Calculated properties

| crystal | space group | case | experiment | theory | average volume per atom [Å3/atom] |
|---|---|---|---|---|---|
| CdMg3Se4 | No. 8 | - | - | PET-MAD-S 1.6+D3(BJ) (machine-learned potential) | 26.5 |
| 3C-Ag | - | - | volume 17.06 Å³/atom (diffraction) | PET-OMAD-S (machine-learned potential) | 16.6 |
| InSn | No. 156 | 4 + 4 superlattice | - | DFT-PBEsol | 25.8 |
| tetragonal AgInSe2 | - | - | volume 27.00 Å³/atom (diffraction) | DFT-PBEsol | 27.3 |
| SrSO3 | P21/m | - | - | MACE-MPA-0 (machine-learned potential) | 15.2 |
| ScVGaAs | Pmn21 | - | - | DFT-PBEsol | 16.1 |
| hexagonal Na3Bi | No. 194 | - | - | DFT-PBEsol | 30.5 |
| rhombohedral perovskite LaAlO3 | - | - | volume 11.05 Å³/atom (diffraction) | DFT-PBEsol | 10.8 |